Pb2ZnWO6 (lead zinc tungstate) (R3)
functional: r2SCAN+rVV10
formation energy: -1.84 eV/atom

MoLaN3 (Pna21)
functional: r2SCAN+rVV10
density: 7.09 g/cm³
cohesive energy: 6.09 eV/atom

SnLa3NaS7 (P63)
functional: r2SCANh
volume: 23.9 Å³/atom

Mg2BN2Cl (Imm2)
functional: DFT (r2SCAN)
volume: 14.0 Å³/atom
measured: Mg2BN2Cl (Pbca): volume 14.26 Å³/atom (diffraction)

V2CH (P-3m1)
functional: DFT (r2SCAN)
formation energy: -0.51 eV/atom

InSe (indium(II) selenide) (I-4)
functional: vdW-DF3-opt2
volume: 27.9 Å³/atom

CuZr2Sb3 (P-4m2), compare: mixture
functional: RPBE against the same mixture
energy in RPBE above the mixture of its competing phases: 48 meV per atom

BeTiSi (P63/mmc)
functional: DFT-PBE
bulk modulus: 136 GPa

Tl2HgSnTe4 (C222)
functional: r2SCAN+rVV10
formation energy: -0.23 eV/atom

Pt2Ta (Immm)
functional: DFT (r2SCAN)
bulk modulus: 277 GPa

AlInPt2Sc (P42/mnm)
functional: DFT (r2SCAN)
formation energy: -0.89 eV/atom

U2NiC3 (P4/nmm)
functional: DFT (r2SCAN)
formation energy: -0.21 eV/atom

AlAg2LiF6 (Fm-3m)
functional: DFT (r2SCAN)
bulk modulus: 79 GPa

Cu2NdLi5 (Cmmm)
functional: DFT (r2SCAN)
density: 3.26 g/cm³
energy above competing phases: 31 meV/atom
states at Fermi level: 0.41 per eV per atom

K2O (dipotassium monoxide) (Pnma)
functional: DFT (r2SCAN)
density: 2.64 g/cm³
cohesive energy: 2.65 eV/atom
measured: K2O (Fm-3m): cohesive energy 2.73 eV per atom (atomization enthalpy at 298 K, from measured heats, thermochemical cycle); K2O (cubic, Fm-3m): density 2.32 g/cm³ (293 K, listed as specific gravity)

Y3NCl6 (P-1)
functional: r2SCAN+rVV10
volume: 24.3 Å³/atom

AlTlCs2F6 (Fm-3m), start: r²SCAN
functional: G0W0@r2SCAN
least direct gap by G0W0 from r2SCAN: 9.17 eV
excess of the least direct gap over the band gap by G0W0 from r2SCAN: 0.25 eV

hollandite V4KO8
functional: DFT (r2SCAN)
formation energy: -2.62 eV/atom

OsCa2LiO6 (P21/c)
functional: DFT (r2SCAN)
density: 5.45 g/cm³
energy above competing phases: -43 meV/atom
cohesive energy: 5.32 eV/atom
states at Fermi level: 0.26 per eV per atom

Ga2Zr4NbN3 (R3m)
functional: DFT-PBE
bulk modulus: 167 GPa

Ta2TiB6 (P6/mmm)
functional: DFT-PBE
magnetic moment: 0.00 μB/atom

SnCo4Ti2Zr (I4/mmm)
functional: DFT (r2SCAN)
largest atomic moment: 1.36 μB
magnetisation: 0.40 T
size of the spin polarisation at Fermi level: 100 %
lead of parallel spins over the best other order: 13 meV per magnetic atom

VNiF4 (Cmmm)
functional: r2SCAN+U
calculated band gap: 1.34 eV

Fe2AsP (P21/m)
functional: DFT (r2SCAN)
volume: 12.6 Å³/atom

Li8B2N6C (C2/m)
functional: r2SCAN+rVV10
volume: 9.6 Å³/atom

V4O7 (P-1)
functional: r2SCAN+U
density: 4.71 g/cm³
energy above competing phases: 1 meV/atom

AgAlTe2 (I-42d), gap: HSE06, wavelength: 589, thickness: 500
functional: PBE with spin-orbit coupling, by independent particles and with the shift to HSE06's gap, where absorption reaches 1 per μm
photon energy at which absorption reaches 1 per μm with spin-orbit coupling: 2.05 eV

Bi3Ba4NaO12 (Im-3m)
functional: DFT (r2SCAN)
density: 7.36 g/cm³
energy above competing phases: -42 meV/atom
cohesive energy: 4.50 eV/atom

PtIrCo2Fe4 (P4/mmm)
functional: DFT (r2SCAN)
largest atomic moment: 3.24 μB
magnetisation: 2.05 T
size of the spin polarisation at Fermi level: 68 %
lead of parallel spins over the best other order: 137.7 meV per magnetic atom

Li6NI2Br (I4/m)
functional: DFT (r2SCAN)
formation energy: -1.09 eV/atom

Li2Rb3Cs2F7 (I4/mmm)
functional: r2SCAN+rVV10
volume: 18.8 Å³/atom

Au4SiO4 (P42/nmc)
functional: DFT (r2SCAN)
density: 8.56 g/cm³
energy above competing phases: 220 meV/atom
cohesive energy: 4.14 eV/atom